1. PtCs2ClF5 in I4mm: DFT-PBEsol transverse sound velocity vt of the polycrystalline aggregate 1.192 km s⁻¹, Debye characteristic temperature from elastic data 141.4 K
2. ordered Ta0.25Nb0.75Sb in Pmm2: DFT-PBEsol unit-cell parameter a 3.699 angstrom, cell length b 3.707 angstrom, c lattice constant 12.07 angstrom
3. In2PSb in Pmm2, Te substituting for Sb (site 1 of 4), 12.5% Te: DFT-PBE unit-cell parameter a 4.477 angstrom, cell length b 4.467 angstrom, c lattice constant 25.23 angstrom, doped-site bond distance d_avg, averaged over the 4 nearest neighbours 2.939 angstrom, change in average atomic volume 0.936 %
4. zincblende InP(1 1 0) in F-43m, 8.4 Å thick: HSE06@PBE ionization potential (IP) 5.63 eV [lab value: ionisation energy 5.69 eV ((110) face, photothreshold)]
5. GaInNAs in Pm: SevenNet-l3i5 (machine-learned potential) atomic volume 19.2 Å3/atom
6. InBiSb2Se2Te4 in Pm: PET-MAD-S 1.6+D3(BJ) (machine-learned potential) atomic volume 31.0 Å3/atom
7. NaCl-type BaS: GW (G0W0@PBE) theoretical energy gap 3.31 eV [lab value: band gap 3.8 eV (rock salt, indirect)]
8. C54 TiSi2: DFT-PBE unit-cell parameter a 4.803 angstrom, cell length b 8.264 angstrom, c lattice constant 8.567 angstrom, calculated density 4.064 g cm⁻³, mean distance to the closest neighbouring atom 2.542 angstrom, shortest interatomic contact 2.534 angstrom [lab value: a = 4.8, b = 8.268, c = 8.552 Å (diffraction, on the paper's own axes), density 3.9 g/cm³ (orthorhombic)]
9. LiNaB2O4 in Pc: SevenNet-l3i5 (machine-learned potential) bulk modulus B 36 GPa
10. SrTe2(0 0 1) in Pa-3, 7.9 Å thick: PET-MAD-S 1.6 (machine-learned potential) surface formation energy 0.27 J m⁻²
11. rocksalt PbTe(0 0 1) in Fm-3m, 16.4 Å thick: DFT-HSE06 electron affinity (EA) 3.66 eV [lab value: PbTe (Fm-3m): electron affinity 4.6 eV]
12. Sn2GeCSi4O16 in C2: DFT-PBE conduction-band effective mass 0.69 m_e
13. GeSi14C in P3m1, neutral silicon-site vacancy (site 6 of 14), pure-element reservoirs, 48-atom supercell: DFT-PBEsol E_form 3.36 eV
14. YbGePI in R3m: rev-vdW-DF2 unit-cell parameter a 3.986 angstrom, c lattice constant 23.21 angstrom, calculated density 6.296 g cm⁻³, mean distance to the closest neighbouring atom 2.782 angstrom, avg. interlayer spacing 7.736 angstrom
15. Cs4PBr in R-3m, neutral cesium-site vacancy (next to 1 Br, 6 Cs and 3 P), pure-element reservoirs, 24-atom supercell: DFT-PBE E_form 0.88 eV
16. beta-NaFeO2-type MgSiN2(0 1 0), 9.7 Å thick: DFT-PBE theoretical energy gap 2.88 eV [lab value: bulk MgSiN2 (Pna21): band gap 5.6 eV (X-ray emission and absorption)]
17. HfSe2 in P-3m1, antimony substitutional on selenium, 1-in-18 doping, with -1% equibiaxial strain parallel to (0001): PBE+D3(BJ) unit-cell parameter a 3.678 angstrom, c lattice constant 6.163 angstrom, doped-site bond distance d_avg, averaged over the 3 nearest neighbours 2.895 angstrom, change in average atomic volume 0.104 %
18. GaP in C2/m, at a (11-20) biaxial strain of -1%: DFT-HSE06 theoretical largest gap near EF 1.389 eV, theoretical energy gap between occupied and unoccupied states 1.389 eV [lab value: unstrained GaP (F-43m): band gap 2.26 eV (approximate)]
19. LiBSe2(11-20) in P3m1, 7.0 Å thick: HSE06@PBE ionization potential (IP) 5.30 eV
20. HfTaSe4 in P2/m, sheet, 4 layers: DFT (LDA) cleavage energy Ecl 0.38 J m⁻²
21. TiCuAl4 in Cmmm, Fe substituting for Cu, 1 in 4: DFT-PBE N(E) within ~0.4 eV of EF 0.492 states/eV per atom
22. ZnCu4(1 1 0) in I4/m, 8.2 Å thick: r2SCAN+D4 N(E) within ~0.2 eV of EF 0.309 states/eV per atom
23. SnHfS4 in Imma, neutral antisite hafnium on the tin sublattice, pure-element reservoirs, 24-atom supercell: DFT-r2SCAN E_form -4.17 eV
24. FeB-type TiB: DFT-PBE (remark: doubtful: it includes the strain energy of another functional's geometry) formation energy -0.82 eV per atom [lab value: formation enthalpy -160.25 kJ/mol, or -0.83042 eV/atom (single crystal, 298.15 K, reduced from 2340 K using estimated entropy and heat capacity; uncertainty 38 kJ/mol, Knudsen effusion mass spectrometry)]
25. Fe2BaP2O8 in P-1: CHGNet 0.3.0 (machine-learned potential) (remark: doubtful) atomic volume 13.0 Å3/atom
26. Sn2Ni3Sb2(0 0 1) in C2/m, 10.2 Å thick: DFT-PBEsol mean distance to the closest neighbouring atom 2.543 angstrom, slab thickness between the outermost nuclei 8.326 angstrom, shortest interatomic contact 2.449 angstrom
27. rosiaite-type CaSb2O6(11-20), 10.6 Å thick: DFT-PBE ionization potential (IP) 7.16 eV
28. BiSbS3 in C2, neutral sulfur-site vacancy (next to 1 Bi and 1 Sb), 30 atoms/cell: HSE06+D3(BJ) theoretical largest gap near EF 1.298 eV, theoretical energy gap between occupied and unoccupied states 1.298 eV
29. La4Mg3Zn in Im-3m, neutral Mg vacancy, 32-atom cell: DFT-PBEsol N(E) within ~0.4 eV of EF 1.042 states/eV per atom
30. SnMgO2 in P21/m: DFT-PBE unit-cell parameter a 5.107 angstrom, cell length b 3.616 angstrom, c lattice constant 7.608 angstrom, calculated density 4.276 g cm⁻³, mean distance to the closest neighbouring atom 2.054 angstrom, lattice angle β of the conventional cell 104.6 °
31. TiWGe2 in Pmm2, gallium substitutional on germanium (next to 6 Ge, 2 Ti and 4 W), 25% Ga substitution: DFT-r2SCAN unit-cell parameter a 3.087 angstrom, cell length b 4.172 angstrom, c lattice constant 4.856 angstrom, doped-site bond distance d_avg, averaged over the 12 nearest neighbours 2.822 angstrom, change in average atomic volume -0.214 %
32. Bi3MgLi4 in I4/mmm: PET-OMat-S (machine-learned potential) bulk modulus B 34 GPa